Simulation summary

HSEsol predicts that vacancy-ordered double perovskite Cs2PdBr6 in Fm-3m has a theoretical minimum direct energy gap of 1.572 eV. LDA gives Sn$_{2}$FeNbO$_{6}$ in Pmm2 (+1.6% uniaxial strain along [010]) a magnetic moment of 0.5 μB per atom. PBE gives ordered Al$_{0.5}$In$_{0.5}$N in P3m1 a V/N of 13 Å³ per atom. PBE gives In$_{2}$GaPSb$_{2}$ in Imm2 a lattice parameter along the a axis of 4.410 Å, a b of 13.34 Å, a lattice parameter c of 6.250 Å, a D$_{calc}$ of 5.181 g/cm3, an avg. NN distance r$_{NN}$ of 2.600 Å and a distance from indium to the closest atom in its first coordination shell of 2.585 Å. PET-OMat-S (machine-learned potential) gives BaSrAsCl in P4/mmm a V/N of 34 Å³ per atom. r2SCAN gives ordered Sc$_{0.5}$In$_{0.5}$N in P4/mmm (+2% uniaxial strain along [001]) a theoretical electronic band gap of 0.9 eV. In experiments on Li6NBr3 (Fm-3m), the volume is 17.59 Å³/atom (diffraction). rSCAN gives Li6NBr3 in Fm-3m a V/N of 18 Å³ per atom. PET-MAD-S 1.6 (machine-learned potential) predicts that CuAu-I ordered In$_{0.5}$Ga$_{0.5}$As has a compression modulus of 58 GPa. In the lab, La2O3 (Ia-3) shows a density of 5.898 g/cm³ (cubic) and a = 11.38 Å (bixbyite type). PBE gives bixbyite lanthanum(III) oxide a D$_{calc}$ of 5.841 g/cm3, an avg. NN distance r$_{NN}$ of 2.426 Å, a lattice parameter along the a axis of 11.40 Å and a mean distance d$_{avg}$ of the 6 nearest atoms from the La site of 2.452 Å. In experiments on unstrained LiCaAlF6 (P-31c), the optical gap is 10.7 eV (optical absorption edge). HSE06 gives LiCaAlF$_{6}$ (lithium calcium hexafluoroaluminate) in P$\bar{3}$1c (+2% biaxial strain in the (0001) plane) a theoretical minimum direct energy gap of 9.797 eV. PBEsol predicts that Mg$_{2}$LaTaO$_{6}$ in R$\bar{3}$ (remark: doubtful) has a conduction-band effective mass of 1.11 m₀. Stillinger-Weber (force field) predicts that Cd$_{5}$HgSe$_{6}$ in Cm (+2.4% uniaxial strain along [100]) has an energy relative to the unstrained structure of 3.639 meV/atom and a tension-positive uniaxial stress of 1.725 GPa.